{"compound": "Au2In", "space_group": "Cmc21, orthorhombic", "method": "DFT (PBEsol)", "minimum optical phonon frequency ω_min at the Γ point (imaginary modes negative) [cm-1]": 34.78}
{"compound": "AlB4N5", "space_group": "I-4m2, tetragonal", "system": "uniaxial [110] strain of -1%", "method": "PET-MAD-S 1.6 (machine-learned potential)", "directionally averaged lattice thermal conductivity κL at room temperature [W/(m K)]": 277.9, "κL perpendicular to c at room temperature [W/(m K)]": 343.0, "mean phonon thermal conductivity κph at room temperature, excluding phonon-isotope scattering [W/(m K)]": 330.3}
{"compound": "SiWCN", "space_group": "P3m1, trigonal", "method": "DFT (PBEsol)", "minimum optical phonon frequency ω_min at the Γ point (imaginary modes negative) [cm-1]": 161.7}
{"compound": "NaYIn2I6", "space_group": "R3", "method": "r2SCAN meta-GGA", "a [Å]": 8.428, "c lattice constant [Å]": 21.07, "crystal density [g/cm3]": 4.239, "avg. NN distance rNN [Å]": 3.134}
{"compound": "CuNb2S5O", "space_group": "P1, triclinic", "system": "uniaxial [010] strain of +4.5%", "method": "PBEsol+U", "electronic density of states near the Fermi level (within about 0.2 eV) [states/eV per atom]": 0.324}
{"compound": "TiNbCN", "space_group": "P21/m, monoclinic", "method": "PET-OMat-S (machine-learned potential)", "minimum optical phonon frequency ω_min at the Γ point (imaginary modes negative) [cm-1]": 145.0}
{"compound": "CuAsTe", "space_group": "P-3m1, trigonal", "method": "DFT-LDA", "electronic density of states near the Fermi level (within about 0.2 eV) [states/eV per atom]": 0.337}
{"compound": "L12 VRh3", "method": "DFT-LDA", "cell volume per atom [Å^3/atom]": 13.0, "measured": "volume = 13.66 Å³/atom (diffraction)"}